DFT results

crystal & space group & system & measured & theory & remark & result \\
\hline
rock-salt lithium chloride & - & (001)-plane biaxial strain: -2% & LiCl (Fm-3m): highest zone-centre phonon 201 cm⁻¹ (film, far-infrared transmission) & PBE+D4 & without LO-TO splitting & ω_max(Γ) 243 1/cm \\
Zr3Si3N8 & R3 & - & - & PET-OMAD-S (machine-learned potential) & - & elastic tensor component C44 72.57 GPa; Poisson's ratio (Hill) 0.293; longitudinal wave speed cL in a polycrystal 7.333 km s⁻¹; transverse elastic wave velocity in the polycrystal 3.971 km s⁻¹; Debye temperature (elastic) 582.6 K \\
Ni5CuPtMn & Pmmm & - & - & GGA-PBE & - & density of electronic states g(E) within roughly 0.2 eV on either side of the Fermi level 1.329 states/eV per atom; spin polarization around the Fermi energy -29.87 %; maximum site-projected spin moment 3.180 μ_B \\
zinc-blende Sn0.5Ge0.5 & - & - & - & DFT-LDA & - & V/N 27.6 Å³ per atom \\